ordered PtNiGe0.5Si1.5 in No. 6, +2% uniaxial strain along [100] by PET-OMat-S (machine-learned potential) -> volume 14.1 A^3/atom
BaClF in No. 129 by HSE06@PBE -> calculated band gap E_g 6.81 eV
Hf2N3Nb in No. 139 by DFT-r2SCAN -> volume 11.3 A^3/atom
body-centered cubic Ni by DFT-PBE -> volume 11.0 A^3/atom [measured: Ni (Fm-3m): volume = 10.94 Å³/atom (diffraction)]